DFT results

We ran PET-OMat-S (machine-learned potential) on MgCuP (magnesium copper phosphide) [P4/nmm, No. 129] and found that its wavenumber of the lowest-lying optical phonon at the Brillouin zone centre (negative if imaginary) is 114.5 cm-1.
When Sr3Zn4Si2 [C2/m] is calculated with SevenNet-0 (machine-learned potential), the G_VRH is 15.42 GPa, the VRH-averaged elastic modulus E is 40.84 GPa, the Poisson's ratio (Voigt–Reuss–Hill average) is 0.324, the longitudinal acoustic velocity (polycrystalline average) is 3.716 km s⁻¹, the transverse sound velocity vt of the polycrystalline aggregate is 1.896 km s⁻¹ and the Debye characteristic temperature from elastic data is 216.4 K.
We ran MACE-MPA-0 (machine-learned potential) on Fe5Co6In [Immm] (+1.6% biaxial strain in the (001) plane) and found that its cell volume per atom is 12.5 Å³/atom.
When Sc2W intermetallic [I4/mmm, No. 139] (on the lattice of U2W) is calculated with HSE06, the theoretical Eg is 0.00 eV.
When Ag2ZnSnS3Te [Cm, No. 8] is calculated with MS2, the theoretical Eg is 0.25 eV.
When CrMoO6 (chromium molybdenum oxide) [P4/mmm, No. 123] (at 5 GPa) is calculated with r2SCAN, the volume change is -2.147 %.
When ZrN [P63/mmc] is calculated with r2SCAN, the density is 7.110 g/cm³, the nearest-neighbor distance averaged over all atoms is 2.285 angstrom, the cell length a is 3.216 angstrom, the c is 10.98 angstrom and the mean bond length between the Zr site and its 6 nearest neighbours is 2.310 angstrom. When ZrN (rocksalt, Fm-3m) is measured, the density is 7.3 g/cm³ (X-ray density).
When C14H4S12 [P21] (-0.8% uniaxial strain along [100]) is calculated with HSE06+D3, the theoretical Eg is 2.19 eV.
We ran PBEsol on Cs2CdGeO4 [I-4, No. 82] and found that its C33 is 50.62 GPa, its C44 is 22.49 GPa, its Poisson's ratio (Voigt–Reuss–Hill average) is 0.353, its longitudinal acoustic velocity (polycrystalline average) is 3.720 km s⁻¹, its transverse sound velocity vt of the polycrystalline aggregate is 1.773 km s⁻¹ and its Debye characteristic temperature from elastic data is 221.7 K.
We ran CHGNet 0.3.0 (machine-learned potential) on Pb [I4/mmm, No. 139] (remark: doubtful) and found that its cell volume per atom is 32.2 Å³/atom. Measurements on Pb (Fm-3m) find a volume of 30.32 Å³/atom (diffraction).
We ran PBEsol on wolframite InNbO4 (-1% biaxial strain in the (001) plane) and found that its cell volume per atom is 11.9 Å³/atom. In experiments on unstrained InNbO4 (P2/c), the volume is 11.96 Å³/atom (diffraction).
We ran HISS on MgY5Mn3Ni3 intermetallic [Imm2, No. 44] (on the lattice of MgSc5Mn3Ni3) and found that its DOS within ~0.4 eV of EF is 0.284 states/eV per atom, its spin polarisation in the vicinity of the Fermi level is 42.94 % and its largest single-site spin moment (m_max) is 4.125 Bohr magnetons.
We ran r2SCAN+D3(BJ) on C6H8N10O10 [P-1] (at 3 GPa) (remark: doubtful) and found that its mh* (harmonic average over directions) is 2.261 m_0.
We ran PBEsol on Mg2HgZnS4 [R3m] and found that its cell volume per atom is 22.4 Å³/atom.
We ran LAK on CuMoO4 [P4/nbm] and found that its theoretical Eg is 0.00 eV.
We ran PET-OMAD-S (machine-learned potential) on Ag8Si [I4/mmm] (remark: without LO-TO splitting) and found that its ω_max(Γ) is 175 cm-1.
When TiNb3Co8 intermetallic [P3m1, No. 156] is calculated with PET-OMat-S (machine-learned potential), the G_VRH is 90.90 GPa, the VRH-averaged elastic modulus E is 235.7 GPa, the C11 is 346.9 GPa, the C12 is 129.9 GPa, the C13 is 115.4 GPa and the C33 is 324.7 GPa.
When Ca2Cu2ZnO2S2 [I4/mmm, No. 139] is calculated with r2SCAN, the cell volume per atom is 14.6 Å³/atom.
We ran r2SCAN on ZnMnO3 (zinc manganese oxide) [Cmcm, No. 63] and found that its largest single-site spin moment (m_max) is 2.284 Bohr magnetons.
We ran r2SCAN+D3(BJ) on C6N4 [P21/c, No. 14] (+1.6% biaxial strain in the (010) plane, other dimensions held) (remark: doubtful) and found that its mh* (harmonic average over directions) is 2.216 m_0.
We ran GFN1-xTB (tight binding) on In5AlP5Bi [P3m1, No. 156] and found that its G_VRH is 21.00 GPa, its VRH-averaged elastic modulus E is 56.38 GPa, its C11 is 91.96 GPa, its C12 is 44.71 GPa, its C13 is 40.42 GPa and its C33 is 101.7 GPa.
We ran r2SCAN+D3(BJ) on C3H5AuClN [P21/m, No. 11] (at 4 GPa) and found that its cell volume per atom is 10.0 Å³/atom.
We ran PET-OMat-S (machine-learned potential) on VCo3 intermetallic [P63/mmc, No. 194] (+1.5% biaxial strain in the (0001) plane) and found that its E_strained − E_unstrained is 7.067 meV atom⁻¹ and its half-trace of the in-plane stress tensor (compression negative) is 6.640 GPa.
We ran WC on Fe6BSi2 [P-62m, No. 189] (+3% biaxial strain in the (0001) plane) and found that its DOS within ~0.2 eV of EF is 0.646 states/eV per atom, its spin polarisation in the vicinity of the Fermi level is -38.40 % and its largest single-site spin moment (m_max) is 2.104 Bohr magnetons.